r²SCAN run on Ca2OsAl3 (P63/mmc), (21-30) facet finished: work function = 3.3 eV
r2SCAN0 run on Hf12Sn3TaO32 (P1) finished: cell volume per atom = 12 Å³ per atom
r²SCAN run on MnPd5 (P-62m), (11-20) surface finished: surface energy σ = 1.6 J m-2
optB88-vdW run on WSeS (P-3m1) finished: calculated Eg = 0.9 eV [experiment: WSeS (P3m1): optical gap = 1.89 eV (film, 1 layer, 4 K, reflectance contrast and photoluminescence)]